Computed values

r²SCAN+D4 gives CuC4N3 (P1, triclinic) a volume of 13.8 Å³/atom. DFT (r2SCAN) gives Ca2LaH7 (P3m1) a volume of 12.5 Å³/atom. r²SCAN+U predicts that Rb2LiFeF6 (Fm-3m, cubic) has a volume of 13.8 Å³/atom. In the lab, Rb2LiFeF6 (R-3m) shows a volume of 14.37 Å³/atom (diffraction). DFT (r2SCAN) gives La4Ru3 (I-43d, cubic) a volume of 24.9 Å³/atom. r²SCAN+rVV10 gives AcRhBi (F-43m, cubic) a volume of 28.5 Å³/atom. DFT (r2SCAN) predicts that LuScS2 (Pmmn, orthorhombic) has a volume of 18.5 Å³/atom. DFT-PBEsol predicts that YZrSb (I4/mmm, tetragonal) has a volume of 24.4 Å³/atom. optB86b-vdW gives TaI2Cl2 (Immm) a volume of 30.0 Å³/atom. DFT (r2SCAN) gives FeCu2P2 (C2/m) a volume of 13.8 Å³/atom. DFT (r2SCAN) gives AlBS4 (C2/m, monoclinic) a volume of 16.7 Å³/atom. r²SCAN+rVV10 predicts that NbWO2Cl6 (Imm2, orthorhombic) has a volume of 23.2 Å³/atom. DFT (r2SCAN) gives ordered CoAs0.75P2.25 (R3, rhombohedral) a volume of 14.9 Å³/atom.